Computed values

compound & symmetry & case & experimental value & theory & calculated bandgap energy [eV] \\
\hline
Al$_{2}$MoV$_{3}$N$_{2}$ & P3m1, no. 156 & - & - & DFT (LDA) & 0.00 \\
AlGaSb$_{2}$ & P-4m2, no. 115 & +2.4% biaxial strain in the (001) plane & - & rSCAN & 0.47 \\
PbSn$_{3}$Se$_{4}$ & Pm-3m, no. 221 & - & - & B3LYP & 0.00 \\
Cd$_{2}$HgS$_{3}$ & P3m1, no. 156 & - & - & HSE06@PBE & 1.33 \\
Al$_{3}$N$_{2}$P & Imm2, no. 44 & - & - & WC & 0.00 \\
GaYN$_{2}$ & P-4m2, no. 115 & -0.75% biaxial strain in the (110) plane & - & HSE06@PBE & 1.56 \\
LiBSiO4 & I-4 & at 10 GPa & - & HSEsol & 8.96 \\
zinc-blende ZnSe & F-43m & - & band gap 2.67 eV (300 K, direct) & B3PW91 & 2.56 \\
α-Al$_{2}$ZnS$_{4}$ & - & - & band gap 3.5 eV (single crystal, 300 K, optical absorption edge) & HSE06@PBE & 3.42 \\
L12 SnPt$_{3}$ & - & at 8 GPa & - & DFT (LDA) & 0.00 \\
Ba2InSbO6 & Fm-3m & - & - & DFT (r2SCAN) & 1.58 \\
hexagonal close-packed Zn & - & at 20 GPa & Zn (P63/mmc) at ambient pressure: band gap 0 eV (a metal, no gap) & DFT (LDA) & 0.00 \\
CuAu-ordered GaAlAs2 & P-4m2 & - & - & HSE06@PBE & 1.78 \\
t-ZrO$_{2}$ & - & +3% uniaxial strain along [110], other dimensions held & unstrained ZrO2 (tetragonal, P42/nmc): band gap 5.8 eV & DFT (PBE) & 3.77 \\
antiperovskite Ca$_{3}$NSb & - & - & - & DFT (PBEsol) & 0.33 \\
rock-salt BaO & Fm-3m & - & band gap 4.0 eV (rocksalt) & DFT (LDA) & 1.73 \\